Simulation summary

With HSE06@PBE, we obtain for calcite-type AlBO$_{3}$ (+3% biaxial strain in the (0001) plane) a calculated minimum direct energy gap of 7.767 eV.
With LDA, we obtain for Nb$_{3}$V$_{3}$As$_{2}$ (R32) (remark: doubtful) a near-Fermi-level density of states (DOS, window half-width ≈ 0.2 eV) of 0.533 states/eV per atom.
Calculations on rhombohedral LaAlO3 (R-3c) (+2.25% uniaxial strain along [11-20], other dimensions held) with PBE (remark: doubtful) yield a direction-averaged hole mass m$_{h}$ (harmonic mean) of 1.074 m0.
Calculations on wurtzite CdTe (P63mc) with Stillinger-Weber (force field) yield a mean atomic volume of 34.0 Å^3/atom. When CdTe (F-43m) is measured, the volume is 34.01 Å³/atom (diffraction).